[MACE-MPA-0 (machine-learned potential)] LaSi2NbO8 (space group I-4m2, no. 119) (remark: without LO-TO splitting): highest zone-center phonon frequency = 986 cm-1
[PBE+U] MgCd2ZnSe4 (space group Amm2, no. 38), Al(Mg), 1 in every 4 substituted: calculated widest gap near the Fermi level = 1.073 eV, calculated gap between filled and empty levels = 0.000 eV
[vdW-DF2] niobium disilicide (NbSi2), thin film exposing the (0001) face, thickness ≈ 13 Å, Ta substituted for the outermost Nb: work function = 4.21 eV
[PET-OMAD-S (machine-learned potential)] BaCaSi4 (space group C222_1, no. 20), (110)-oriented surface, 13.0 Å thick film: surface energy = 0.65 J/m2
[DFT (r2SCAN)] Zr2Mo2C3Si (space group P6_3mc, no. 186), Al(Si), with 25% aluminum: density of states within about 0.4 eV of the Fermi level = 0.348 states/eV per atom
[PET-OMat-S (machine-learned potential)] Li2Sb2Se3S (space group P1, no. 1): bulk modulus = 20 GPa
[DFT (r2SCAN)] Ca2CuO3 (space group Immm), (010) surface, 3.8 Å film: calculated band gap = 0.00 eV; vs experiment: bulk Ca2CuO3 (Immm): band gap = 1.7 eV (electron spectroscopy)
[DFT (r2SCAN)] wurtzite magnesium telluride, (10-10)-oriented surface, 4.0 Å thick film (remark: doubtful: it includes the strain energy of another functional's geometry): surface energy = 0.30 J/m2
[PET-OMat-S (machine-learned potential)] PtNiSi2 (space group Pmc2_1, no. 26): volume = 13.7 Å³/atom
[SCAN] In3P2As (space group P3m1, no. 156), Ru(In) (next to 1 As and 3 P), 1 in every 12 substituted (remark: doubtful: the moment doesn't fit the electron count, so bands are partly filled on this k-mesh): calculated gap between filled and empty levels = 0.000 eV
[DFT-PBEsol] gadolinium oxide (Gd2O3) (space group R-3c, no. 167), (0001)-oriented surface, 10.1 Å thick film: electron affinity = 1.16 eV; vs experiment: Gd2O3 (Ia-3): electron affinity = 2.5 eV
[DFT-PBE] Cd2ZnTe3 (space group Imm2, no. 44), (100)-oriented surface, 6.7 Å thick film: calculated band gap = 1.65 eV
[r2SCAN+rVV10] BaAg2SnSe4 (space group I222), (010) surface, 3.9 Å film (remark: doubtful: it includes the strain energy of another functional's geometry): surface energy = 0.36 J/m2
[DFT-PBE] In2Al5PAs6 (space group Cm, no. 8): volume = 24.7 Å³/atom
[DFT (r2SCAN)] VMnCrAlO6 (space group R3, no. 146): net magnetic moment = 0.90 μB/atom
[DFT-PBEsol] scheelite-type calcium selenate: volume = 12.3 Å³/atom
[DFT-PBE] WGeSi, thin film exposing the (100) face, thickness ≈ 8 Å, C substituted for the outermost Ge: work function = 4.76 eV
[PET-OMat-S (machine-learned potential)] NiRu3Al4 (space group Im-3m): transverse speed of sound in a polycrystal = 3.770 km/s, elastic Debye temperature = 528.4 K
[DFT-PBE] Sn2Si4C3Ge3 (space group P3m1, no. 156), Vac(Sn)^× (4-fold site), 36 atoms/cell: density of states within about 0.4 eV of the Fermi level = 0.238 states/eV per atom
[DFT (r2SCAN)] Ir2Co3 (space group Immm), (001) surface, 12.9 Å film: density of states within about 0.2 eV of the Fermi level = 1.125 states/eV per atom, spin polarisation near the Fermi level = -38.56 %, largest spin moment on one atom = 2.081 μB
[EAM (force field)] AlAg (space group P4/mmm, no. 123): volume = 16.7 Å³/atom; vs experiment: AlAg (R-3m): volume = 17.18 Å³/atom (diffraction)
[DFT (r2SCAN)] ZrRuSi2 (space group Pmc2_1, no. 26), (010)-oriented surface, 21.2 Å thick film: calculated band gap = 0.00 eV
[DFT (LDA)] NaSc2AgO4 (space group C2/m, no. 12), (010)-oriented surface, 8.0 Å thick film: calculated smallest direct gap = 2.736 eV
[DFT-PBEsol] Se2SiO6 (space group P2_1/c, no. 14), (010)-oriented surface, 6.5 Å thick film: electron affinity = 4.48 eV